{"formula": "monoclinic ordered Sc0.5Ga0.5N", "sg": "P2/m, No. 10", "xc": "DFT-PBEsol", "density [g/cm³]": 5.693, "mean distance to the nearest neighbour [Å]": 2.113, "lattice constant a [Å]": 5.349, "lattice constant b [Å]": 3.098, "lattice constant c [Å]": 10.19, "β of the conventional cell [°]": 99.59}
{"formula": "rhombohedral AlLa2O6Sc", "sg": "R-3, No. 148", "xc": "DFT-PBEsol", "volume [Å³ per atom]": 12.0}
{"formula": "rhombohedral GeTe", "case": "1.5 GPa", "experiment": "GeTe (Fm-3m) at ambient pressure: volume 27.27 Å³/atom (diffraction)", "xc": "SCAN", "volume [Å³ per atom]": 25.8}
{"formula": "AgCuAl2", "sg": "Pmm2", "xc": "EAM (force field)", "remark": "doubtful: it relaxed to a cell whose proportions differ from the given one's by over 8%", "bulk modulus [GPa]": 112}
{"formula": "cubic O6SnSr2Ti", "sg": "Fm-3m, No. 225", "case": "uniaxially strained by +2.4% along [110], zero transverse strain", "xc": "PET-OMAD-S+D3(BJ) (machine-learned potential)", "energy relative to the unstrained cell [meV/atom]": 6.507, "uniaxial stress, positive in tension [GPa]": 6.854}
{"formula": "cubic AgCu", "sg": "Pm-3m, No. 221", "xc": "PET-OMat-S (machine-learned potential)", "remark": "without LO-TO splitting", "highest zone-center phonon [cm⁻¹]": 183}
{"formula": "trigonal ordered In0.75Ga0.25Se", "sg": "P3m1, No. 156", "xc": "PET-MAD-S 1.6+D3(BJ) (machine-learned potential)", "shear modulus (Hill average) [GPa]": 16.21, "Young's modulus (Hill average) [GPa]": 41.17, "elastic constant C11 [GPa]": 72.96, "elastic constant C12 [GPa]": 22.83, "elastic constant C13 [GPa]": 11.29, "elastic constant C33 [GPa]": 43.76}
{"formula": "MoReTe4", "sg": "P-6m2", "xc": "DFT (LDA)", "density of states within about 0.2 eV of the Fermi level [states/eV per atom]": 0.640, "largest spin moment on one atom [μB]": 0.001}
{"formula": "trigonal AgCl2K", "sg": "P-3m1, No. 164", "xc": "DFT (r2SCAN)", "density [g/cm³]": 3.540, "mean distance to the nearest neighbour [Å]": 2.882, "lattice constant a [Å]": 4.094, "lattice constant c [Å]": 7.041, "mean distance from the K site to its 8 nearest neighbours [Å]": 3.202}
{"formula": "Ag2AlGaSe4", "sg": "I-4", "xc": "PET-MAD-S 1.6 (machine-learned potential)", "formation energy [eV per atom]": -0.64}
{"formula": "L10 FeNi", "case": "10 GPa", "xc": "SevenNet-l3i5 (machine-learned potential)", "remark": "without LO-TO splitting", "highest zone-center phonon [cm⁻¹]": 269}
{"formula": "L12 Ni3Fe", "sg": "Pm-3m", "xc": "MEAM (force field)", "energy relative to the R-3m structure [meV/atom]": -84.59}